crystal; space group; system; method; remark; result; experiment
Hf2ZrS4Te2; P3m1, trigonal; neutral Zr-site vacancy, 36-atom simulation cell; DFT-r2SCAN; -; near-Fermi-level density of states (DOS, window half-width ≈ 0.4 eV) 0.185 states/eV per atom; -
Ti4InSnC2; P-6m2, hexagonal; -; DFT-PBEsol; -; near-Fermi-level density of states (DOS, window half-width ≈ 0.4 eV) 0.419 states/eV per atom; -
MgLa2Au3Ga4; P-4m2, tetragonal; neutral C in an interstitial position, 30-atom simulation cell; BEEF-vdW; -; near-Fermi-level density of states (DOS, window half-width ≈ 0.4 eV) 0.470 states/eV per atom; -
Mg7Au; Fm-3m, cubic; -; rMS-RPBEl; doubtful; near-Fermi-level density of states (DOS, window half-width ≈ 0.4 eV) 0.483 states/eV per atom; -
W5Mo2; R-3m; -; DFT-HSE06; -; near-Fermi-level density of states (DOS, window half-width ≈ 0.4 eV) 0.363 states/eV per atom; -
In3PSb2; P-3m1, trigonal; neutral P antisite on the Sb site, 24-atom simulation cell; DFT-HSE06; -; near-Fermi-level density of states (DOS, window half-width ≈ 0.4 eV) 0.380 states/eV per atom; -
Ti2Sn; P63/mmc, hexagonal; Sn-site Bi, 1 out of 12; DFT-r2SCAN; doubtful: the average over energy may be far from the value at the Fermi level itself, and can even change the other way; near-Fermi-level density of states (DOS, window half-width ≈ 0.4 eV) 0.857 states/eV per atom; -
Hf5TiC6; P4/mmm; neutral C vacancy (site 3 of 4), 48-atom cell; r2SCAN+rVV10; -; near-Fermi-level density of states (DOS, window half-width ≈ 0.4 eV) 0.169 states/eV per atom; -
Ca2Ir3ZnGa4; P-4m2; Hg substituting for Ga (site 2 of 3), 1 in 16; DFT-HSE06; -; near-Fermi-level density of states (DOS, window half-width ≈ 0.4 eV) 0.365 states/eV per atom; -
HfNi2Si2; I4/mmm, tetragonal; Hf-site W, 1 out of 9; DFT-r2SCAN; -; near-Fermi-level density of states (DOS, window half-width ≈ 0.4 eV) 0.504 states/eV per atom; -
Ru2O5; C2/c; -; BLYP; -; near-Fermi-level density of states (DOS, window half-width ≈ 0.4 eV) 0.641 states/eV per atom; -
SrMg4AgZn2; R-3m, rhombohedral; Ag-site Cd, dopant: Cd, 25%; DFT-r2SCAN; -; near-Fermi-level density of states (DOS, window half-width ≈ 0.4 eV) 0.387 states/eV per atom; -
Ga6NAs4Sb; Cm, monoclinic; neutral H in an interstitial position, 36-atom simulation cell; DFT-r2SCAN; -; near-Fermi-level density of states (DOS, window half-width ≈ 0.4 eV) 0.085 states/eV per atom; -
RuRhCo; P3m1, trigonal; Rh-site Zn, 1 out of 9; DFT-r2SCAN; -; "near-Fermi-level density of states (DOS, window half-width ≈ 0.4 eV) 1.137 states/eV per atom; spin polarization near EF -13.54 %; largest on-site spin moment 2.004 μB"; -
Ti3Ir; Fm-3m, cubic; neutral B in an interstitial position, 32-atom simulation cell; DFT-r2SCAN; -; near-Fermi-level density of states (DOS, window half-width ≈ 0.4 eV) 1.263 states/eV per atom; -
RuSn2; I4/mcm, tetragonal; Ru-site Cd, 1 out of 8; r2SCAN+SOC; -; near-Fermi-level density of states (DOS, window half-width ≈ 0.4 eV) 0.474 states/eV per atom; -
T′-La2CuO4; I4/mmm; Na substituting for La, 1 in 10; DFT-HSE06; -; near-Fermi-level density of states (DOS, window half-width ≈ 0.4 eV) 0.396 states/eV per atom; -
InAl5N4P2; Cm; neutral Al vacancy (site 5 of 5), 36-atom cell; optB88-vdW; -; near-Fermi-level density of states (DOS, window half-width ≈ 0.4 eV) 0.119 states/eV per atom; -
Ca6Au5Cu; Cmmm; neutral Cu interstitial, 36-atom cell; WC; -; near-Fermi-level density of states (DOS, window half-width ≈ 0.4 eV) 0.612 states/eV per atom; -
CaAu6Ge2; P4/mmm, tetragonal; neutral Au-site vacancy (14-fold site), 36-atom simulation cell; DFT (LDA); -; near-Fermi-level density of states (DOS, window half-width ≈ 0.4 eV) 0.325 states/eV per atom; -
La2PTe; R3m, rhombohedral; neutral Te antisite on the P site, 28-atom simulation cell; DFT (LDA); -; near-Fermi-level density of states (DOS, window half-width ≈ 0.4 eV) 0.513 states/eV per atom; -
Ta2MoVS8; Pmm2, orthorhombic; S-site Cl (next to 2 Ta and 1 V), dopant: Cl, 6.25%; rVV10; -; "near-Fermi-level density of states (DOS, window half-width ≈ 0.4 eV) 0.526 states/eV per atom; spin polarization near EF -1.90 %; total spin moment ms of the cell 0.631 μB; largest on-site spin moment 0.382 μB"; -
Pd2AuIn; P4/mmm, tetragonal; Au-site Ni, 1 out of 8; DFT-r2SCAN; -; near-Fermi-level density of states (DOS, window half-width ≈ 0.4 eV) 0.320 states/eV per atom; -
fluorite-type nickel disilicide; -; -; DFT-r2SCAN; -; near-Fermi-level density of states (DOS, window half-width ≈ 0.4 eV) 0.266 states/eV per atom; -
TiSnPt2Se8; P-1, triclinic; Pt-site Sb, 1 out of 4; r2SCAN+SOC; -; near-Fermi-level density of states (DOS, window half-width ≈ 0.4 eV) 0.253 states/eV per atom; -
TiMo2Se6; P3m1, trigonal; -; r2SCAN+rVV10+SOC; -; near-Fermi-level density of states (DOS, window half-width ≈ 0.4 eV) 0.189 states/eV per atom; -
CuAl3; P-3m1, trigonal; -; DFT-r2SCAN; -; near-Fermi-level density of states (DOS, window half-width ≈ 0.4 eV) 0.335 states/eV per atom; -
ZnWN2; P63mc, hexagonal; N-site Si (6-fold site), dopant: Si, 6.25%; rSCAN; -; near-Fermi-level density of states (DOS, window half-width ≈ 0.4 eV) 0.098 states/eV per atom; -
FeB; Cmcm; -; DFT-PBEsol; -; "near-Fermi-level density of states (DOS, window half-width ≈ 0.4 eV) 0.787 states/eV per atom; spin polarization near EF -51.40 %; shear modulus (VRH average) 153.8 GPa; VRH-averaged elastic modulus E 394.8 GPa; largest on-site spin moment 1.176 μB; Poisson's ratio from the Hill-averaged bulk and shear moduli 0.284"; FeB (Pnma): Young's modulus = 343 GPa (298 K), ordered moment = 1.1 μB (for Fe, 4 K, magnetisation), Poisson's ratio = 0.15
RhCu2Al3; P4/mmm; Pb substituting for Al (next to 6 Al, 4 Cu and 4 Rh), 1 in 12; DFT-r2SCAN; -; near-Fermi-level density of states (DOS, window half-width ≈ 0.4 eV) 0.337 states/eV per atom; -
RuCu8Al3; P3m1; Au substituting for Cu (site 1 of 8), 12.5% Au; DFT-PBEsol; -; near-Fermi-level density of states (DOS, window half-width ≈ 0.4 eV) 0.405 states/eV per atom; -
Ti12NiAl3; P4/mmm; Ge substituting for Al (site 2 of 2), 1 in 6; HISS; -; near-Fermi-level density of states (DOS, window half-width ≈ 0.4 eV) 0.778 states/eV per atom; -